compound; symmetry; case; method; remark; result; experimental value
cubic perovskite YAlO₃; Pm-3m; -; DFT (r2SCAN); -; ΔH_f -3.59 eV/atom; YAlO3 (perovskite, Pnma): formation enthalpy = -1813.4 kJ/mol (298 K)
Mo1 Re1 S2 Te2; Imm2; biaxial ε_∥ = +1%, (010) plane; DFT (PBE); -; DOS within ~0.4 eV of E_F 0.409 states/eV per atom; -
rock salt LiBr; -; [001]–[110] shear strain: +3.6%; DFT (PBEsol); -; static dielectric constant κ 12.5; unstrained LiBr (Fm-3m): static permittivity = 13.25 (tabulated)
Hf1 Mg1 O6 Sn1 Zn1; R3; under uniaxial strain of -1.2% in the [0001] direction; DFT (LDA); -; calculated min. direct gap 3.236 eV; -
K4ZnAsP; R3m; +3% uniaxial strain along [11-20]; DFT (r2SCAN); -; average lateral strain -0.581 %; -
SeVO4F; C2/c; -; PBE+U; -; "a-axis lattice constant 7.653 Å; b 7.647 Å; unit cell dimension c 7.587 Å; cell angle beta (conventional cell) 119.6 degrees"; -
Ba1 O12 Sb4 Sr1; P2/m; -2.25% biaxial strain parallel to (001), zero out-of-plane strain; DFT (PBE); -; "strain energy per atom 16.13 meV atom⁻¹; ⟨σ_∥⟩ (tension positive) -7.267 GPa"; -
Al1 Ir1 Ru1 Ti1; P4mm; -; DFT (PBE); -; lowest zone-centre optic mode frequency (negative when imaginary) 138.0 cm-1; -
As3 B3 Ga1 Sb1; R3m; Cm ordering, 50% unlike pairs; PBE+D3(BJ); doubtful: it includes the strain energy of another functional's geometry; energy relative to the R3m ordering 0.003 meV atom⁻¹; -
TiMoRe2; Fm-3m; on the lattice of TiMoMn2; DFT (PBE); -; "mean NN distance 2.576 Å; mean distance d_avg of the 8 nearest atoms from the Re site 2.576 Å"; -
In1 Lu1 N3 Sc1; Imm2; -; PET-MAD-S 1.6+D3(BJ) (machine-learned potential); -; "modulus of rigidity (Hill average) 127.2 GPa; aggregate Young's modulus Y (VRH) 310.2 GPa; Hill-averaged Poisson ratio 0.220; longitudinal sound velocity v_l (polycrystalline) 6.447 km s⁻¹; transverse acoustic velocity v_T in polycrystalline form 3.865 km s⁻¹; elastic-constant Debye temperature T_D 552.3 K"; -
W5Ge3; I4/mcm; -; PET-OMat-S (machine-learned potential); -; cell volume per atom 15.5 A^3/atom; -
O4 Si1 Zr1; P2; -; DFT (PBEsol); -; cell volume per atom 16.9 A^3/atom; O4 Si1 Zr1 (I41/amd): volume = 10.86 Å³/atom (diffraction)
O10 Ta3 V1; Pm; -; DFT (LDA); -; cell volume per atom 13.0 A^3/atom; -
delafossite ScCuO2; R-3m; at 6 GPa; DFT (PBEsol); -; "a-axis lattice constant 3.151 Å; unit cell dimension c 16.91 Å; density ρ 4.813 g/cc; mean NN distance 1.872 Å; smallest first-neighbour distance of copper 1.801 Å; maximum first-shell bond length around copper 1.801 Å"; ScCuO2 (R-3m) at ambient pressure: a = 3.216, c = 17.089 Å (diffraction)
Si1 W1 Zr1; P3m1; -; DFT (PBE); without LO-TO splitting; highest phonon wavenumber at q = 0 (without LO–TO splitting) 416 cm-1; -